InBiOTe (space group Cmme), at a pressure of 1.5 GPa
functional: DFT (r2SCAN)
volume: 23.9 Å3/atom

ZrNi3Si2 (space group P6/mmm)
functional: AM05
remark: doubtful
volume: 12.7 Å3/atom

LaTaO4 (lanthanum tantalate) (space group I41/amd)
functional: vdW-DF-cx
volume: 16.5 Å3/atom
experiment: LaTaO4 (Cmc21): volume = 13.70 Å³/atom (diffraction)

Mg3TaN3 (space group Cmcm)
functional: DFT (PBEsol)
volume: 13.0 Å3/atom

LaMg (space group Imma)
functional: DFT (r2SCAN)
volume: 30.8 Å3/atom
experiment: LaMg (Pm-3m): volume = 31.29 Å³/atom (diffraction)

TaMoCoPt (space group P-1)
functional: PET-OMat-S (machine-learned potential)
volume: 14.8 Å3/atom

AgCu2AsTe4 (space group I-42m), biaxially strained by +1.6% in the (001) plane
functional: r2SCAN+D3(BJ)
volume: 27.7 Å3/atom

Zr3TiN2 (space group Amm2)
functional: vdW-DF
volume: 15.7 Å3/atom

Al3AsSb2 (space group I-4m2), uniaxial strain ∥ [001]: -1.5%
functional: DFT (PBEsol)
volume: 27.0 Å3/atom

CoMo (space group Pm-3m)
functional: DFT (PBEsol)
remark: not the ground state
volume: 13.0 Å3/atom

rock-salt radium sulfide
functional: optB88-vdW
volume: 35.7 Å3/atom

MgCd2O3 (space group Cc)
functional: DFT (PBEsol)
volume: 14.5 Å3/atom

AgCuCdSnSeS3 (space group P1)
functional: HISS
volume: 23.6 Å3/atom

CdBeZn2S4 (space group P3m1)
functional: hybrid DFT (HSE06)
volume: 19.8 Å3/atom

MoGeSi (space group I4mm)
functional: DFT (LDA)
volume: 13.8 Å3/atom

Fe2AsPTe2 (space group P-1)
functional: HSEsol
volume: 16.4 Å3/atom